1. BaH(BH₄) [P6₃mc, hexagonal]: r2SCAN volume 10.8 Å³ per atom
2. V₃GeC [Cmcm, orthorhombic]: r2SCAN energy of formation -0.54 eV per atom
3. Rb₃LuF₆ [P2₁/c, monoclinic]: r2SCAN volume 19.5 Å³ per atom
4. LiRh6P4 [P-6m2]: PBEsol logarithmic mean energy of the phonons that couple 18.3 meV, London penetration depth without defects 82 nm, coherence length without defects 469 nm, product of λ and the phonons' mean square energy 249 meV²
5. NaBBr₄ [I-42m, tetragonal]: r2SCAN+rVV10 static permittivity 7.2
6. Cs2GeCl6 [Fm-3m]: rev-vdW-DF2 volume 29.4 Å³ per atom [experiment: volume = 29.56 Å³/atom (diffraction)]
7. AcTeBr [Pmmn, orthorhombic]: r2SCAN+D4 density 5.77 g/cm³
8. GaAlGe2Te2 [R3m]: r2SCAN, on the structure from HSE06, of the electrons alone, at long wavelengths refractive index in r2SCAN 2.958, birefringence in r2SCAN 0.755
9. YCuSn [P6₃mc, hexagonal]: r2SCAN width of the hyperbolic range of photon energy 0.06 eV, chroma C* 9, lightness L* 80, redness a* 0.00, yellowness b* 9, least plasma energy over polarisations 1.28 eV
10. Cs3H(SH)2 [C2]: r2SCAN+rVV10 net moment 0.00 μB per atom
11. SrPmAlO₄ [I4mm, tetragonal]: HSE06 (remark: 4f levels left out) calculated band gap 4.90 eV
12. KIr₂Te₂ [I4/mmm, tetragonal], no spin: r2SCAN+rVV10 density 9.18 g/cm³, cohesive energy 4.44 eV/atom, states at Fermi level 0.379 per eV per atom
13. Li₂BiInS₄ [C2/c, monoclinic]: r2SCAN energy of formation -0.94 eV per atom
14. BeHCl [I2₁2₁2₁, orthorhombic]: r2SCAN energy of formation -0.84 eV per atom
15. Li₄(BH₄)Cl₃ [P6₃cm, hexagonal]: HSE06 calculated least direct gap 7.54 eV
16. NbMoO5(OH) [Pc]: r2SCANh volume 12.2 Å³ per atom